Simulation summary

* ScGa$_{2}$AlS$_{6}$ in R3, rhombohedral: DFT (PBEsol) formation energy from the elements -1.01 eV per atom
* Pb$_{5}$STe$_{4}$ in R3m, rhombohedral: MACE-MPA-0 (machine-learned potential) formation energy from the elements -0.28 eV per atom
* BiAsSe$_{2}$Te in R3m, rhombohedral: DFT (LDA) formation energy from the elements -0.20 eV per atom
* CdSnSeTe in R3m, rhombohedral: DFT (r2SCAN) (remark: doubtful: it includes the strain energy of another functional's geometry) formation energy from the elements -0.40 eV per atom
* Li$_{4}$Fe$_{4}$PAs$_{3}$ in Amm2, orthorhombic: MACE-MPA-0 (machine-learned potential) formation energy from the elements -0.50 eV per atom
* Rb$_{2}$CuNi$_{3}$F$_{12}$ in R-3m, rhombohedral: PBE+U formation energy from the elements -2.33 eV per atom
* Co6FeNi7 in P4/mmm: DFT (PBE) formation energy from the elements 0.12 eV per atom
* Sn$_{3}$S$_{4}$Se$_{2}$ in C2/m, monoclinic, C2/m atomic arrangement with 44% mixed pairs: SevenNet-0 (machine-learned potential) (remark: doubtful: it includes the strain energy of another functional's geometry) formation energy from the elements -0.35 eV per atom
* BGaAl$_{2}$Sb$_{4}$ in Cm, monoclinic: PET-MAD-S 1.6 (machine-learned potential) formation energy from the elements -0.01 eV per atom
* orthorhombic germanium(II) sulfide: DFT (PBEsol) (remark: doubtful: it includes the strain energy of another functional's geometry) formation energy from the elements -0.32 eV per atom [measured: formation enthalpy = -69 kJ/mol (298 K)]
* Ca2TiPtO6 in C2/m: DFT (PBEsol) formation energy from the elements -2.45 eV per atom
* wurtzite gallium mononitride in P6$_{3}$mc, hexagonal: DFT (PBE) formation energy from the elements -0.47 eV per atom [measured: formation enthalpy = -100 kJ/mol]
* Ti$_{4}$HCl in P2/m, monoclinic: revPBE formation energy from the elements -0.24 eV per atom
* In$_{3}$GaP$_{4}$ in Pmmm, orthorhombic: RPBE formation energy from the elements 0.22 eV per atom
* Cs$_{2}$ScAgCl$_{6}$ in P4/mmm, tetragonal: DFT (PBEsol) formation energy from the elements -1.83 eV per atom
* CuPdNiIn in F-43m: PW91 formation energy from the elements -0.16 eV per atom
* CdMnTe$_{2}$ in P4/mmm, tetragonal: PET-OMat-S (machine-learned potential) (remark: not the ground state) formation energy from the elements -0.15 eV per atom
* BaPdAgIn2 in I4mm: DFT (PBEsol) formation energy from the elements -0.42 eV per atom
* HfTi$_{2}$V$_{2}$N$_{5}$ in R3m, rhombohedral: DFT (PBE) formation energy from the elements -1.41 eV per atom
* NaBiOTe in P4/nmm: SevenNet-l3i5 (machine-learned potential) formation energy from the elements -0.79 eV per atom
* Ge$_{2}$BiGaTe$_{5}$ in P3m1, trigonal: revTPSS (remark: doubtful: it includes the strain energy of another functional's geometry) formation energy from the elements -0.15 eV per atom
* Sb$_{4}$Ga$_{3}$BN$_{8}$ in Pm, monoclinic: DFT (PBEsol) (remark: doubtful: it includes the strain energy of another functional's geometry) formation energy from the elements -0.01 eV per atom
* La2Rh2In in P4/mbm: DFT (PBEsol) formation energy from the elements -0.69 eV per atom
* CsNaGe$_{2}$Br$_{6}$ in Pm, monoclinic: DFT (r2SCAN) formation energy from the elements -1.23 eV per atom
* GdB$_{3}$C$_{3}$ in R3m, rhombohedral: DFT (PBEsol) formation energy from the elements -0.12 eV per atom
* Ti$_{2}$AgCu in P4mm, tetragonal: DFT (PBE) (remark: doubtful: it includes the strain energy of another functional's geometry) formation energy from the elements -0.07 eV per atom
* Pd5CuSn2 in Pmm2: DFT (PBEsol) (remark: doubtful: it includes the strain energy of another functional's geometry) formation energy from the elements -0.45 eV per atom
* PtPdSi$_{2}$ in Pmc2$_{1}$, orthorhombic: DFT (PBE) formation energy from the elements -0.60 eV per atom
* TiVGe$_{2}$ in Pmm2, orthorhombic: PET-OMat-S (machine-learned potential) formation energy from the elements -0.30 eV per atom
* Y3Se4, sheet: rSCAN (remark: doubtful: it includes the strain energy of another functional's geometry) formation energy from the elements -2.08 eV per atom
* MnAgP in P-62m, hexagonal: DFT (r2SCAN) (remark: not the ground state; doubtful: it includes the strain energy of another functional's geometry) formation energy from the elements -0.05 eV per atom
* TeGeO$_{4}$ in Cmmm, orthorhombic: SevenNet-0 (machine-learned potential) formation energy from the elements -1.16 eV per atom